cubic BAs, uniaxially strained by -0.8% along [110] / r²SCAN (remark: without LO-TO splitting) / highest Γ-point phonon frequency 708 cm⁻¹; vs measured: unstrained BAs (zinc blende, F-43m): highest zone-centre phonon = 698 cm⁻¹ (single crystal, 294 K, Raman spectroscopy)
LuZr<sub>3</sub> [Pmm2] / GGA-PBEsol (remark: without LO-TO splitting) / highest Γ-point phonon frequency 156 cm⁻¹
ordered SnS<sub>0.5</sub>Se<sub>1.5</sub> [C2] / GGA-PBEsol (remark: without LO-TO splitting) / highest Γ-point phonon frequency 321 cm⁻¹
Cu<sub>2</sub>ZnAsS<sub>4</sub> [I-42m] / PET-OMAD-S (machine-learned potential) (remark: without LO-TO splitting) / highest Γ-point phonon frequency 312 cm⁻¹
Y2Pt2Zn [Immm] / PET-MAD-S 1.6 (machine-learned potential) (remark: without LO-TO splitting) / highest Γ-point phonon frequency 198 cm⁻¹
Au<sub>4</sub>Zn<sub>3</sub> [I4/mmm] / r²SCAN (remark: without LO-TO splitting) / highest Γ-point phonon frequency 173 cm⁻¹
InGa<sub>5</sub>Sb<sub>4</sub>As<sub>2</sub> [P1] / r²SCAN (remark: without LO-TO splitting) / highest Γ-point phonon frequency 252 cm⁻¹
Ag<sub>3</sub>Cu [Pmm2] / PET-OMAD-S (machine-learned potential) (remark: without LO-TO splitting) / highest Γ-point phonon frequency 199 cm⁻¹
MgCdSSe [Pmm2] / GGA-PBEsol (remark: without LO-TO splitting) / highest Γ-point phonon frequency 334 cm⁻¹
BaAu<sub>2</sub>SiTe<sub>3</sub>Se [P1] / GGA-PBEsol (remark: without LO-TO splitting) / highest Γ-point phonon frequency 375 cm⁻¹
Ge<sub>2</sub>SnS<sub>2</sub>Te [P3m1] / r²SCAN (remark: without LO-TO splitting) / highest Γ-point phonon frequency 253 cm⁻¹
N<sub>2</sub>H<sub>8</sub>AtCl [F-43m] / GGA-PBEsol (remark: without LO-TO splitting) / highest Γ-point phonon frequency 3127 cm⁻¹
Zr6InGa2N3 [C2/m], on the lattice of Zr6AlGa2N3 / GGA-PBEsol (remark: without LO-TO splitting) / highest Γ-point phonon frequency 548 cm⁻¹
K<sub>2</sub>NaAg<sub>3</sub>Sb<sub>2</sub> [R-3m] / r²SCAN (remark: without LO-TO splitting) / highest Γ-point phonon frequency 200 cm⁻¹
Cu2GeSSe2 [Cmc21], -1.2% biaxial strain in the (010) plane / MACE-MPA-0 (machine-learned potential) (remark: without LO-TO splitting) / highest Γ-point phonon frequency 294 cm⁻¹
Hf3ZrO8 [C2/m] / PET-OMat-S (machine-learned potential) (remark: without LO-TO splitting) / highest Γ-point phonon frequency 767 cm⁻¹
Al6SbAs5 [Cm], on the lattice of Ga6SbAs5 / PET-MAD-S 1.6 (machine-learned potential) (remark: without LO-TO splitting) / highest Γ-point phonon frequency 428 cm⁻¹
MgTiN<sub>2</sub> [I4<sub>1</sub>/amd] / MACE-MPA-0 (machine-learned potential) (remark: without LO-TO splitting) / highest Γ-point phonon frequency 529 cm⁻¹
Cs3KAu2AsP [Pm], -1% biaxial strain in the (001) plane / GGA-PBEsol (remark: without LO-TO splitting) / highest Γ-point phonon frequency 297 cm⁻¹
MgCu<sub>2</sub>SnOSe<sub>3</sub> [Cm] / GGA-PBEsol (remark: without LO-TO splitting) / highest Γ-point phonon frequency 511 cm⁻¹
ordered Cd<sub>0.5</sub>Hg<sub>0.5</sub>S [I-42d], +1.5% biaxial strain parallel to (100) / HSE (remark: without LO-TO splitting) / highest Γ-point phonon frequency 282 cm⁻¹
SrMoO4 [Cmcm] / GGA-PBEsol (remark: without LO-TO splitting) / highest Γ-point phonon frequency 904 cm⁻¹; vs measured: SrMoO4 (I41/a): highest zone-centre phonon = 888 cm⁻¹ (spontaneous Raman)
Ba<sub>3</sub>SrGe<sub>2</sub>S<sub>8</sub> [Pm] / PET-OMat-S (machine-learned potential) (remark: without LO-TO splitting) / highest Γ-point phonon frequency 389 cm⁻¹
Pd<sub>3</sub>Bi [Pmmn] / PET-MAD-S 1.6 (machine-learned potential) (remark: without LO-TO splitting) / highest Γ-point phonon frequency 162 cm⁻¹
ordered Sn<sub>0.8</sub>Ge<sub>0.2</sub>Te [I4], [100]–[001] shear strain: +2.25% / PET-OMat-S (machine-learned potential) (remark: doubtful: the cells may differ in a second way, such as a distortion that only some of them made, so their differences needn't come from the stated change; without LO-TO splitting) / highest Γ-point phonon frequency 130 cm⁻¹
TiZn<sub>2</sub>Si [P4/mmm], -2% biaxial strain parallel to (001) / HSE (remark: without LO-TO splitting) / highest Γ-point phonon frequency 364 cm⁻¹
CaMgVI<sub>6</sub> [P312], (0001) in-plane biaxial strain of +2%, no out-of-plane cell relaxation / MACE-MPA-0+D3(BJ) (machine-learned potential) (remark: without LO-TO splitting) / highest Γ-point phonon frequency 225 cm⁻¹
SrGeNb<sub>2</sub>O<sub>8</sub> [C2/m] / PET-OMAD-S (machine-learned potential) (remark: without LO-TO splitting) / highest Γ-point phonon frequency 897 cm⁻¹
In<sub>2</sub>Al<sub>2</sub>N<sub>3</sub>Sb [Pmm2] / r²SCAN (remark: without LO-TO splitting) / highest Γ-point phonon frequency 719 cm⁻¹
Mg<sub>2</sub>PN<sub>3</sub> [Cmc2<sub>1</sub>], +2% biaxial strain parallel to (100) / r²SCAN (remark: without LO-TO splitting) / highest Γ-point phonon frequency 993 cm⁻¹
InGa3P3Sb [Pm] / BEEF-vdW (remark: without LO-TO splitting) / highest Γ-point phonon frequency 327 cm⁻¹
MgHf<sub>3</sub>N<sub>4</sub> [Pm-3m], [001]–[110] shear strain: +1.2% / PET-OMAD-S (machine-learned potential) (remark: without LO-TO splitting) / highest Γ-point phonon frequency 540 cm⁻¹